formula; space group; experimental value; method; total (electronic + ionic) dielectric constant
LiF; Fm-3m; static permittivity = 9.3 (NaCl structure, single crystal, 298 K); revPBE+D3; 8.6
BaGa2Ge2O8; P21/c; static permittivity = 7 (P21/a, ceramic, at ~13 GHz, 98% dense); r²SCAN+D4; 7.1
Ba3V4O13; C2/c; static permittivity = 9.6 (polycrystal, microwave dielectric measurement); revPBE+D3; 10.6
zinc-blende GaP; F-43m; static permittivity = 11.1 (zincblende, 298 K); r²SCAN+D4; 11.3